Formula	Space group	System	observed	Theory	Remark	Result
CuC2N3	Cmcm	-	highest zone-centre phonon = 2294 cm⁻¹ (powder, Raman and infrared spectroscopy)	HSE06+D3	without LO-TO splitting	highest-frequency Γ mode without LO–TO splitting 2496 cm-1
indium niobate (InNbO4)	Pnc2, No. 30	(001) in-plane biaxial strain of -1.2%	-	r²SCAN+D3(BJ)	-	softest optical mode frequency at q = 0 (negative if unstable) 130.8 cm-1; ε∞ (isotropic average) 4.790; directionally averaged long-wavelength refractive index 2.188
L12 VPd3	-	-	-	r²SCAN+SOC	not the ground state	DOS near EF (about ±0.2 eV) 1.212 states/eV per atom; largest single-site spin moment (m_max) 1.648 μB; largest absolute orbital contribution to an atom's magnetic moment 0.023 μB
CaMgS2	P4/mmm, No. 123	(001) in-plane biaxial strain of +2.4%	-	TASK	-	calculated minimum direct energy gap 4.224 eV
LuAlTa2O8	Imm2, No. 44	-	-	DFT (r2SCAN)	-	calculated minimum direct energy gap 3.386 eV
Zn2GeSiSb4	I-4, No. 82	-	-	DFT (LDA)	-	heat of formation 0.03 eV/atom
wurtzite zinc selenide	P63mc, No. 186	(11-20) in-plane biaxial strain of +2%	unstrained ZnSe (P63mc): volume = 22.39 Å³/atom (diffraction)	PET-OMat-S (machine-learned potential)	-	V/N 24.3 Å³ per atom
AgInTe2O8	C2/m, No. 12	(001) in-plane biaxial strain of +1.5%	-	DFT (r2SCAN)	without LO-TO splitting	highest-frequency Γ mode without LO–TO splitting 837 cm-1